Li3SbSe4 (I-42m), on the lattice of Li3SbS4
functional: r2SCAN
static dielectric constant ε_0: 7

CsVOBrCl3 (P1), +2% biaxial strain in the (100) plane
functional: PBEsol
remark: doubtful
static dielectric constant ε_0: 7

La2SnSe4 (C2/m), on the lattice of Y2SnSe4
functional: PBEsol
remark: doubtful
static dielectric constant ε_0: 26

Sc2ZnTiO6 (R-3)
functional: r2SCAN+D3(BJ)-ATM
static dielectric constant ε_0: 31

Ra2SrCaBr8 (C2/m)
functional: PBEsol
static dielectric constant ε_0: 13

BeZnTe2 (Pmn21), +2.4% uniaxial strain along [001]
functional: PBEsol
static dielectric constant ε_0: 10

CaTiF6 (calcium hexafluorotitanate) (Fm-3m)
functional: r2SCAN+D3(BJ)
static dielectric constant ε_0: 6

MgLu2HfO6 (R-3)
functional: PBEsol
static dielectric constant ε_0: 16

CaSi2O5 (C2/c), on the lattice of CaGe2O5
functional: r2SCAN+D3(BJ)-ATM
static dielectric constant ε_0: 14

RbTlHgS2 (P2/c)
functional: PBEsol
static dielectric constant ε_0: 11

SrTiIrIn (F-43m)
functional: N12
remark: doubtful
static dielectric constant ε_0: 60

MgAl2O4 spinel (Fd-3m), +2.4% uniaxial strain along [111], other dimensions held
functional: PBEsol
static dielectric constant ε_0: 9
lab value: unstrained MgAl2O4 (spinel, Fd-3m): static permittivity = 8.6 (ceramic, plasma-sprayed free-standing coating, at 10 kHz)

LiGaSnS4 (I-4)
functional: r2SCAN
static dielectric constant ε_0: 8

CaSb2SnO6 (R3), +0.75% shear strain between [1-100] and [0001]
functional: PBEsol
static dielectric constant ε_0: 10

ordered BaZr0.5Ti0.5O3 (Fm-3m)
functional: PBEsol
remark: doubtful: two programs disagree under PBEsol
static dielectric constant ε_0: 116

Cs3RbSb2F10 (Amm2)
functional: r2SCAN
static dielectric constant ε_0: 7

CrVO4-type gallium phosphate
functional: r2SCAN
static dielectric constant ε_0: 10
lab value: GaPO4 (P3121): static permittivity = 6.2 (single crystal, in the basal plane, 293 K, dielectric measurement at 50 kHz)

Cs2RbRhF6 (R-3)
functional: r2SCAN
remark: doubtful
static dielectric constant ε_0: 7

KSrRhH6 (F-43m), +3% biaxial strain in the (110) plane
functional: PBEsol
static dielectric constant ε_0: 9

ZnCN2 (zinc cyanamide) (C2/m)
functional: r2SCAN
static dielectric constant ε_0: 16

LuInO3 (P21/m), on the lattice of LuYO3
functional: r2SCAN
static dielectric constant ε_0: 13

Mg3Cd2HgS6 (C2/m)
functional: PBEsol
static dielectric constant ε_0: 9

K2H6GeO6 (R-3)
functional: PBEsol
static dielectric constant ε_0: 7

NaYSeTe (I212121)
functional: PBEsol
static dielectric constant ε_0: 13

Li2YInSeS3 (Pm)
functional: r2SCAN
static dielectric constant ε_0: 23

La3LuO6 (P3m1), +3.6% uniaxial strain along [0001], other dimensions held
functional: r2SCAN
static dielectric constant ε_0: 29

Sr2Sn3O8 (C2/m)
functional: PBEsol
static dielectric constant ε_0: 9

ordered Rb0.5K0.5LiSe (P4mm), +1.5% biaxial strain in the (110) plane
functional: PBEsol
static dielectric constant ε_0: 9

BeZn3STe3 (R3m)
functional: r2SCAN
static dielectric constant ε_0: 10

Be2HgZnS4 (Cm)
functional: PBEsol
static dielectric constant ε_0: 11

Mg2AgAlSe4 (I-42m), +2.4% biaxial strain in the (001) plane
functional: r2SCAN
static dielectric constant ε_0: 8

CsSr2O6I (R3)
functional: r2SCAN
static dielectric constant ε_0: 10